Computed values

When LaCd (space group Cmcm) is calculated with SG4, the volume is 28.2 Å³/atom. Experiment gives LaCd (Pm-3m) a volume of 29.89 Å³/atom (diffraction).
When open-framework silicon (Si24) (+1.6% uniaxial strain along [010]) is calculated with DD-r²SCANH, the calculated smallest direct gap is 1.221 eV. When unstrained Si (Cmcm) is measured, the smallest direct gap is 1.51 eV (single crystal, optical absorption).
We ran DFT-r2SCAN on Y2CuZnAs2O2 (space group P-4m2) (+1.6% biaxial strain in the (110) plane) and found that its lowest optical phonon at the zone centre (negative if imaginary) is 46.29 cm⁻¹.
We ran TM on FeNi2Cu (space group P4/mmm) (on the lattice of FePd2Cu) and found that its density of states within about 0.2 eV of the Fermi level is 0.902 states/eV per atom, its mean Fermi velocity is 3.346 10⁵ m/s, its spin polarisation near the Fermi level is -60.16 % and its largest spin moment on one atom is 2.982 μB.
When RbLi2AsBr6 (space group R-3) is calculated with DFT-PBEsol, the formation energy is -1.29 eV/atom.
We ran TM on titanium aluminum carbide 312 (Ti3AlC2) (space group P6_3/mmc) and found that its density of states within about 0.4 eV of the Fermi level is 0.317 states/eV per atom.
When YCu2Ag2Zn2 (space group Imm2) is calculated with DFT-PBEsol, the formation energy is -0.19 eV/atom.
We ran rSCAN on CsRbTe (space group P4/nmm) and found that its formation energy is -1.17 eV/atom.
We ran DFT-HSE06 on Ti5MoAl2C4 (space group P-3m1) and found that its formation energy is -0.80 eV/atom.
We ran HISS+SOC on 2H-barium nickelate and found that its lowest optical phonon at the zone centre (negative if imaginary) is 14.37 cm⁻¹.
We ran DFT-HSE06 on Ag2CuSiTe4 (space group I-42m) and found that its volume is 28.9 Å³/atom.
When K2SnH6 (space group Fm-3m) is calculated with DD-r²SCANH, the calculated smallest direct gap is 4.037 eV.
We ran DFT-r2SCAN on Ba3SrAg4S6 (space group Cm) (remark: without LO-TO splitting) and found that its highest zone-center phonon is 266 cm-1.
We ran DFT-r2SCAN on MgCu2SiSeTe3 (space group Cm) and found that its hole mass (harmonic mean over directions) is 0.329 m_e.
When magnesium orthosilicate (Mg2SiO4) (space group I-42d) is calculated with M06-SX, the calculated band gap is 6.80 eV. As measured, Mg2SiO4 (forsterite, Pnma) has a band gap of 8.4 eV (single crystal).
We ran DFT-r2SCAN on Nb2ZnC (space group P6_3/mmc) and found that its resistivity from phonons at 300 K (in the basal plane) is 57.73 μΩ cm, its resistivity from phonons at 300 K (along c) is 55.86 μΩ cm, its electron-phonon coupling constant λ is 0.312 and its electrons' mean free path at 300 K is 6.420 nm.